First-principles data

Ru-Pt-Ag compound Ru5Pt3Ag2 in Cmmm, orthorhombic, uniaxial strain ∥ [100]: +3% by CHGNet 0.3.0 (machine-learned potential) (remark: doubtful: it relaxed to a cell whose proportions differ from the given one's by over 8%) => E(ε) − E(0) 2.128 meV atom⁻¹, uniaxial stress (tension positive) 1.486 GPa
LiFeI4, sheet by AM05 => max. atomic spin moment m_s 3.515 Bohr magnetons
Y-Zn compound YZn5 in P6/mmm, hexagonal by RPBE (remark: doubtful: it includes the strain energy of another functional's geometry) => E_f -0.4 eV/atom
LaTlSSe in R3m, rhombohedral by GGA-PBE => calculated band gap 1.9 eV
P-gold(I) bromide, uniaxial strain ∥ [100]: -1.5% by PBE0@PBE => calculated smallest valence-to-conduction band gap at the same k-point 3.131 eV
calcium aluminum hafnium oxide CaAl2HfO6 in Imm2, orthorhombic by r²SCAN => calculated smallest valence-to-conduction band gap at the same k-point 4.674 eV
La2BiTiO6 in P4/mmm, at 8 GPa by r²SCAN (remark: doubtful) => density of electronic states g(E) within roughly 0.2 eV on either side of the Fermi level 0.457 states/eV per atom
B1 gallium nitride by GGA-PBE => shear modulus (VRH average) 142.3 GPa, VRH-averaged elastic modulus E 343.7 GPa, stiffness matrix element C11 317.2 GPa, stiffness matrix element C44 192.0 GPa, transverse wave speed c_T in a polycrystalline solid 4.497 km s⁻¹; vs measured: GaN (P63mc): shear modulus = 123 GPa (isotropic average of measured elastic constants), Young's modulus = 308 GPa (single crystal), transverse speed of sound = 4.444 km/s (single crystal, average of measured single-crystal elastic constants)
Ge5C3 in P3m1, trigonal by GGA-PBE => D_calc 5.251 g/cm^3, mean nearest-neighbor separation 2.004 angstrom, lattice parameter a 3.172 angstrom, lattice constant c 14.49 angstrom, mean bond length between the C site and its 4 nearest neighbours 1.923 angstrom
Bi2RuVO6 in P4/mmm, at 4 GPa by PBEsol+U+D3(BJ) (remark: doubtful) => density of electronic states g(E) within roughly 0.2 eV on either side of the Fermi level 0.418 states/eV per atom, electron spin polarization in an energy window around E_F 64.99 %, max. atomic spin moment m_s 1.241 Bohr magnetons
Ni-Cu compound Ni2Cu3 in C2/m, monoclinic, -4.5% biaxial strain in (001), no Poisson relaxation by DFT-LDA => E(ε) − E(0) 79.28 meV atom⁻¹, average in-plane stress (tensile positive) -30.15 GPa
magnesium zinc telluride MgZn2Te3 in Imm2, orthorhombic, +3% biaxial strain in (001), no Poisson relaxation by GGA-PBEsol => directional harmonic mean hole mass ⟨1/m_h*⟩⁻¹ 0.234 m0, E(ε) − E(0) 15.11 meV atom⁻¹, average in-plane stress (tensile positive) 2.551 GPa